Simulation summary

We ran HSE on trigonal Cs$_{3}$Sb$_{2}$Br$_{9}$ (space group #164) and found that its theoretical smallest direct gap is 2.38 eV. When it is measured, the optical gap is 2.3 eV (powder).

When orthorhombic NaNbWO$_{6}$ (space group #74) is calculated with HSE, the theoretical smallest direct gap is 4.45 eV, the crystal density is 4.79 g/cc and the E$_{hull}$ (compound itself excluded from the hull) is 44 meV atom⁻¹.